First-principles data

DFT-r2SCAN run on K2PdMg2Cl8 (C2/m) finished: minimum optical phonon frequency ω_min at the Γ point (imaginary modes negative) = -88.58 cm-1
HSE06+BSE run on C3H12AlN (No. 160), ε_biax = +1.2% in the (11-20) plane finished: binding energy of the lowest Q = 0 exciton = 2.089 eV, first bright exciton energy E_X = 4.707 eV, refractive index at λ = 589 nm from the Bethe–Salpeter equation = 1.702
revM06 run on GeHBr3 (No. 173) finished: calculated band-gap energy = 6.52 eV
DFT-HSE06 run on BiBa2PO6 (No. 225) finished: calculated minimum direct band gap = 4.529 eV, directional harmonic mean hole mass ⟨1/m_h*⟩⁻¹ = 1.078 m_e
B3LYP run on β-gallium selenide, uniaxial strain ε = -1% along [0001] finished: threshold energy for strong absorption (10 per micrometer) = 3.824 eV, R at 589 nm = 22.37 %, index of refraction at 589 nm = 2.795, optical extinction coefficient at a wavelength of 589 nm = 0.004, index of refraction at 193 nm = 2.045, optical extinction coefficient at a wavelength of 193 nm = 2.183 [lab value: unstrained GaSe (phase not stated): refractive index 3 (at 514 nm)]
DFT-PBEsol run on rhombohedral CuLaO3, uniaxial strain ε = -1% along [11-20] finished: V/N = 11.3 A^3/atom [lab value: unstrained CuLaO3 (R-3c): volume 11.54 Å³/atom (diffraction)]
DFT-PBEsol run on InZnCuSe3 (No. 8) (remark: without LO-TO splitting) finished: maximum zone-center phonon frequency (no LO-TO splitting) = 226 cm-1
DFT (LDA) run on NaCl-type mercury selenide finished: D(E) averaged from about 0.2 eV below to about 0.2 eV above E_F = 0.500 states/eV per atom, average v_F = 7.251 10⁵ m/s
DFT (LDA) run on VKCs2Br6 (No. 225), FM state (remark: doubtful: the average over energy may be far from the value at the Fermi level itself, and can even change the other way) finished: D(E) averaged from about 0.4 eV below to about 0.4 eV above E_F = 0.412 states/eV per atom
DFT-PBEsol run on Hf3FeIr2 (P4/mmm), -2.4% biaxial strain in the (001) plane (remark: doubtful) finished: D(E) averaged from about 0.2 eV below to about 0.2 eV above E_F = 0.886 states/eV per atom
DFT-HSE06 run on vanadium monoselenide (No. 194), ε_biax = +1% in the (0001) plane (remark: not the ground state) finished: magnetic moment = 1.50 Bohr magnetons per atom
DFT-PBEsol run on α-PbO2-type GeO2 (Pbcn), -3% biaxial strain in the (010) plane, other dimensions held finished: calculated band-gap energy = 2.68 eV [lab value: unstrained GeO2 (rutile, P42/mnm): band gap 4.68 eV]
SCAN run on TlInF6 (R-3), on the lattice of TlGaF6 (remark: doubtful) finished: directional harmonic mean hole mass ⟨1/m_h*⟩⁻¹ = 1.874 m_e
r²SCAN+rVV10 run on TaCo3 (Pmmn) finished: V/N = 12.1 A^3/atom [lab value: TaCo3 (Pm-3m): volume 12.36 Å³/atom (diffraction)]
EAM (force field) run on Co2PtNi4 (Imm2) (remark: without LO-TO splitting) finished: maximum zone-center phonon frequency (no LO-TO splitting) = 303 cm-1
DFT (LDA) run on C14H4S12 (P-1) finished: effective mass of electrons = 2.54 m_e
MACE-MPA-0 (machine-learned potential) run on FeBaO2H (No. 123) (remark: without LO-TO splitting) finished: maximum zone-center phonon frequency (no LO-TO splitting) = 856 cm-1
DFT-r2SCAN run on UWB4 (Cmmm) (remark: doubtful) finished: V/N = 10.6 A^3/atom
DFT-PBEsol run on Zn5CdSSe5 (No. 156), uniaxial strain ε = -1.6% along [11-20] finished: effective mass of electrons = 0.10 m_e
DFT-HSE06 run on ordered CuAl0.5Ga0.5Te2 (No. 7) finished: enthalpy of formation = -0.47 eV/atom
DFT-PBEsol run on Al2Sr (No. 191) finished: enthalpy of formation = -0.20 eV/atom
DFT-r2SCAN run on ZnLiPd2Pt4Mg8 (No. 10) finished: average nearest-neighbor distance at the 14-coordinate Li site = 2.926 Å
DFT-r2SCAN run on CuMg7O8 (No. 166), at a pressure of 5 GPa finished: volumetric change = -2.690 %
PET-MAD-S 1.6+D3(BJ) (machine-learned potential) run on C12H16Cl4N2O6Pt (P-1) (remark: without LO-TO splitting) finished: maximum zone-center phonon frequency (no LO-TO splitting) = 3667 cm-1